DFT results

1. Tl₆SiGeF₁₄ (space group Cmmm, #65), at 6 gigapascals: HSE06@PBE calculated smallest direct gap 4.342 eV
2. TiSiO₄ (space group Cmmm, #65), in the SnSiO₄ lattice: mBJ calculated smallest direct gap 2.173 eV
3. HfO2 (space group C2/m): DFT (PBE) calculated smallest direct gap 5.146 eV [expt.: HfO2 (monoclinic, P21/c): smallest direct gap 5.61 eV (powder, 300 K, diffuse reflectance)]
4. Li2CuClBr2 (space group P3m1): hybrid DFT (HSE06) calculated smallest direct gap 3.615 eV
5. Bi₂O₃ (space group Fdd2, #43): DFT (PBE) calculated smallest direct gap 1.938 eV [expt.: Bi2O3 (β, tetragonal, P-421c): band gap 2.58 eV]
6. ordered WS₀.₅Se₁.₅ (space group C2/m, #12): vdW-DF-cx calculated smallest direct gap 1.507 eV
7. Pb₂SrCaTi₄O₁₂ (space group I4/mmm, #139): PBE0 calculated smallest direct gap 4.090 eV
8. β-MgCl₂: DFT (r2SCAN) calculated smallest direct gap 6.408 eV [expt.: MgCl2 (R-3m): band gap 9.2 eV]